HfZrTa4Mo2C6 (space group Pm, No. 6)
functional: GGA-PBEsol
electronic density of states near the Fermi level (within about 0.4 eV): 0.324 states/eV per atom

Hf3Ta2WN6 (space group P3m1)
functional: PBEsol+SOC
electronic density of states near the Fermi level (within about 0.4 eV): 0.324 states/eV per atom

Ni12AlP3 (space group P4/mmm, No. 123)
functional: optB88-vdW
electronic density of states near the Fermi level (within about 0.4 eV): 0.758 states/eV per atom

Ba4Rh2AgAuN2 (space group I4/mmm, No. 139)
functional: TM
electronic density of states near the Fermi level (within about 0.4 eV): 0.428 states/eV per atom

TaW3SSe7 (space group P3m1, No. 156), -1% uniaxial deformation along [11-20]
functional: r2SCAN+D3(BJ)
electronic density of states near the Fermi level (within about 0.4 eV): 0.198 states/eV per atom
E_strained − E_unstrained: 1.231 meV per atom
uniaxial tensile stress (negative in compression): -1.909 GPa

MnFe2SiGe (space group Pm, No. 6)
functional: HSEsol
electronic density of states near the Fermi level (within about 0.4 eV): 0.355 states/eV per atom
spin polarization near the Fermi level: -28.12 %
largest single-site spin moment (m_max): 3.900 μ_B

Ti6AlGa2N3 (space group C2/c, No. 15)
functional: HSE
electronic density of states near the Fermi level (within about 0.4 eV): 0.315 states/eV per atom

VAu4 (space group C2/m, No. 12), +2% isotropic strain within the (100) plane
functional: LDA
electronic density of states near the Fermi level (within about 0.4 eV): 0.804 states/eV per atom
largest single-site spin moment (m_max): 2.134 μ_B
experimental value: unstrained VAu4 (I4/m): ordered moment 1 μB (for V, pulsed-field magnetization)

V2MoTe6 (space group P-1, No. 2)
functional: r2SCAN+rVV10
remark: doubtful
electronic density of states near the Fermi level (within about 0.4 eV): 0.499 states/eV per atom
spin polarization near the Fermi level: 24.68 %
largest single-site spin moment (m_max): 1.653 μ_B

magnetite (Fe3O4) (space group Fd-3m, No. 227)
functional: MS-PBEl
electronic density of states near the Fermi level (within about 0.4 eV): 0.503 states/eV per atom
spin polarization near the Fermi level: -76.43 %
largest single-site spin moment (m_max): 3.769 μ_B
experimental value: ordered moment 4 μB (powder, for Fe, 298 K, A (tetrahedral) site, room temperature uncertain)

Mo2WCo5Ni4 (space group Pmm2, No. 25), 4 GPa
functional: vdW-DF-C09
electronic density of states near the Fermi level (within about 0.4 eV): 1.119 states/eV per atom

Co6Pd2Sn3Sb (space group Pmm2, No. 25)
functional: PBEsol+SOC
electronic density of states near the Fermi level (within about 0.4 eV): 1.269 states/eV per atom
largest single-site spin moment (m_max): 0.901 μ_B
highest atom-resolved orbital moment mL in absolute value: 0.091 μ_B

VFeAs2 (space group Pmc2_1, No. 26), ferromagnetic alignment
functional: LDA
electronic density of states near the Fermi level (within about 0.4 eV): 0.897 states/eV per atom
spin polarization near the Fermi level: -15.03 %
largest single-site spin moment (m_max): 0.918 μ_B

TiRhCoCd (space group I-4m2, No. 119), constrained to the TiRhCoIn lattice
functional: GGA-PBEsol
electronic density of states near the Fermi level (within about 0.4 eV): 0.498 states/eV per atom

Mo2Ru7Co3 (space group Pm, No. 6)
functional: GGA-PBEsol
electronic density of states near the Fermi level (within about 0.4 eV): 0.916 states/eV per atom
spin polarization near the Fermi level: -0.49 %
G_VRH: 171.7 GPa
VRH Young's modulus: 435.5 GPa
largest single-site spin moment (m_max): 0.520 μ_B
Poisson's ratio νH in the Hill approximation: 0.268

CrS2 (space group Fd-3m, No. 227)
functional: r²SCAN
electronic density of states near the Fermi level (within about 0.4 eV): 0.555 states/eV per atom
spin polarization near the Fermi level: 67.67 %
largest single-site spin moment (m_max): 2.552 μ_B

Nb4Ag3Au5 (space group I4mm)
functional: GGA-PBEsol
electronic density of states near the Fermi level (within about 0.4 eV): 0.480 states/eV per atom

Y2BiSe (space group Fd-3m, No. 227), constrained to the Y2BiTe lattice
functional: r²SCAN
electronic density of states near the Fermi level (within about 0.4 eV): 0.421 states/eV per atom

Ba3Ag3Cd2InGe6 (space group F222, No. 22)
functional: optB88-vdW
electronic density of states near the Fermi level (within about 0.4 eV): 0.278 states/eV per atom

MnAl2Ge (space group Cmcm, No. 63), AFM stacking of FM (100) layers
functional: GGA-PBEsol
remark: doubtful: the average over energy may be far from the value at the Fermi level itself, and can even change the other way
electronic density of states near the Fermi level (within about 0.4 eV): 0.402 states/eV per atom

Hf2Zr3Se4Te6 (space group Cm, No. 8), -3% uniaxial deformation along [100]
functional: r2SCAN+D3(BJ)
electronic density of states near the Fermi level (within about 0.4 eV): 0.207 states/eV per atom
E_strained − E_unstrained: 4.397 meV per atom
uniaxial tensile stress (negative in compression): -1.686 GPa

Mn2AlSi (space group I4/mmm, No. 139), AFM stacking of FM (001) layers
functional: GGA-PBEsol
electronic density of states near the Fermi level (within about 0.4 eV): 0.719 states/eV per atom
spin polarization near the Fermi level: 6.75 %
largest single-site spin moment (m_max): 2.003 μ_B
total energy relative to the ferromagnetically initialized calculation: 14.48 meV per Mn atom

La2RhIn8 (space group P4/mmm, No. 123)
functional: r²SCAN
electronic density of states near the Fermi level (within about 0.4 eV): 0.396 states/eV per atom

Zr8FeCoZn2 (space group I4/mmm, No. 139)
functional: r²SCAN
electronic density of states near the Fermi level (within about 0.4 eV): 0.768 states/eV per atom
spin polarization near the Fermi level: -13.77 %
G_VRH: 49.38 GPa
VRH Young's modulus: 128.7 GPa
second-order elastic constant C11: 161.2 GPa
second-order elastic constant C12: 88.87 GPa

TiB12 (space group Fm-3m, No. 225), constrained to the HfB12 lattice
functional: r²SCAN
electronic density of states near the Fermi level (within about 0.4 eV): 0.141 states/eV per atom
G_VRH: 188.4 GPa
VRH Young's modulus: 440.3 GPa
second-order elastic constant C11: 382.6 GPa
second-order elastic constant C12: 140.4 GPa
second-order elastic constant C44: 253.5 GPa

La2BiTe (space group Pmmm)
functional: GGA-PBEsol
electronic density of states near the Fermi level (within about 0.4 eV): 0.524 states/eV per atom
E − E(I41/amd ordering): -0.005 meV per atom

Mn2Ga5 (space group P4/mbm, No. 127), 12 GPa
functional: revTPSS
electronic density of states near the Fermi level (within about 0.4 eV): 0.421 states/eV per atom
spin polarization near the Fermi level: -23.53 %
largest single-site spin moment (m_max): 2.077 μ_B
experimental value: Mn2Ga5 (P4/mbm) at ambient pressure: ordered moment 1.777 μB (for Mn, neutron diffraction)

CrRhNi2 (space group F222), +1.2% biaxial strain in the (001) plane
functional: LAK
electronic density of states near the Fermi level (within about 0.4 eV): 0.974 states/eV per atom
spin polarization near the Fermi level: -28.14 %
largest single-site spin moment (m_max): 3.082 μ_B

CoPtAl2 (space group P21)
functional: HSE
electronic density of states near the Fermi level (within about 0.4 eV): 0.185 states/eV per atom
spin polarization near the Fermi level: -27.91 %
largest single-site spin moment (m_max): 1.469 μ_B

L10 CoPt (space group P4/mmm, No. 123), ferromagnetic alignment
functional: LDA
electronic density of states near the Fermi level (within about 0.4 eV): 1.302 states/eV per atom
spin polarization near the Fermi level: -38.24 %
largest single-site spin moment (m_max): 1.693 μ_B
experimental value: CoPt (P4/mmm): ordered moment 1.7 μB (for Co, on a powder)

Hf2Zr2S5Te3 (space group Pm, No. 6), -2.4% uniaxial deformation along [001]
functional: rev-vdW-DF2
electronic density of states near the Fermi level (within about 0.4 eV): 0.194 states/eV per atom
E_strained − E_unstrained: 4.955 meV per atom
uniaxial tensile stress (negative in compression): -2.508 GPa

MnCo2Pt9 (space group P4/mmm)
functional: LDA
electronic density of states near the Fermi level (within about 0.4 eV): 1.213 states/eV per atom
spin polarization near the Fermi level: -29.11 %
largest single-site spin moment (m_max): 3.562 μ_B